First-principles data

| compound | space group | system | functional | remark | result | lab value |
|---|---|---|---|---|---|---|
| MnCoPd<sub>3</sub>Ni<sub>3</sub> | P-4m2, #115 | +0.5% biaxial strain in the (001) plane | PET-OMat-S (machine-learned potential) | - | volume per atom 13.0 Å³ per atom | - |
| ordered Sc<sub>0.5</sub>In<sub>0.5</sub>N | R-3m, #166 | - | revPBE | - | volume per atom 12.6 Å³ per atom | - |
| ordered InSb<sub>0.1</sub>P<sub>0.3</sub>As<sub>0.6</sub> | P1, #1 | - | DFT (PBE) | - | computed bandgap energy 0.00 eV | - |
| Li2SeO | P63mc | - | DFT-LDA | - | E<sub>f</sub> -1.15 eV per atom | - |
| InWO3 | Pm-3m | started as R-3c | DFT (PBE) | doubtful | average DOS within approximately ±0.4 eV of the Fermi level 0.260 states/eV per atom | - |
| Zr2FeSe2S2 | Cm | - | DFT (PBEsol) | - | maximum spin magnetic moment on a single atom 2.154 μB | - |
| Ge3SiC | R3m | -3% uniaxial strain along [0001] | DFT (PBEsol) | - | lattice constant a 3.697 Å; length of lattice vector c 44.25 Å; mass density 4.908 g/cm^3; average nearest-neighbor distance 2.148 Å; shortest bond length from Ge to its first coordination sphere 1.960 Å; longest Ge–X distance (X = first-shell neighbor) 2.394 Å | - |
| ScNi<sub>2</sub>In<sub>2</sub> | P4/nmm, #129 | - | DFT (PBE) | - | E<sub>f</sub> -0.12 eV per atom | - |
| Mg<sub>3</sub>SbBi | P3m1, #156 | +1.6% biaxial strain in the (0001) plane | PBE+D3(BJ) | - | lowest zone-centre optic mode frequency (negative when imaginary) 62.64 cm-1 | - |
| ordered Si<sub>0.5</sub>Sn<sub>0.5</sub> | I-4m2, #119 | - | r2SCAN meta-GGA | - | E<sub>f</sub> 0.47 eV per atom | - |
| CdZnSSe | P3m1 | -2.4% uniaxial strain along [0001], other dimensions held | DFT (PBEsol) | - | computed minimum vertical band gap 0.696 eV | Cd0.5Zn0.5S0.5Se0.5 (wurtzite, P63mc): band gap = 2.43 eV (film, 300 K, optical transmission) |
| 4H-SiC | P63mc | - | DFT (PBEsol) | - | hole effective mass (harmonic mean over directions) 0.623 m_0 | hole mass = 1 m_e (4H, density-of-states) |